DFT results

Crystal & Symmetry & Functional & Result & experiment \\
\hline
magnesium oxide (MgO) & - & optPBE-vdW & polycrystalline shear modulus in the Voigt-Reuss-Hill approximation 124.5 GPa; polycrystalline Young's modulus (Hill) 294.6 GPa; elastic modulus C$_{11}$ 285.4 GPa; elastic modulus C$_{12}$ 89.66 GPa; elastic modulus C$_{44}$ 146.3 GPa & shear modulus = 130.8 GPa (periclase, 298 K), Young's modulus = 305 GPa (ceramic), C11 = 289 GPa (single crystal, 293 K), C12 = 95.36 GPa, C44 = 155 GPa (rocksalt (cubic periclase), single crystal, 300 K, Brillouin light scattering) \\
monoclinic TiMoAl$_{6}$ & No. 12 & PET-OMat-S (machine-learned potential) & polycrystalline shear modulus in the Voigt-Reuss-Hill approximation 88.72 GPa; polycrystalline Young's modulus (Hill) 213.8 GPa; VRH Poisson's ratio 0.205; aggregate compressional wave velocity V$_{P}$ 7.621 km/s; polycrystalline transverse sound velocity 4.643 km/s; θ$_{D}$^el 613.5 K & - \\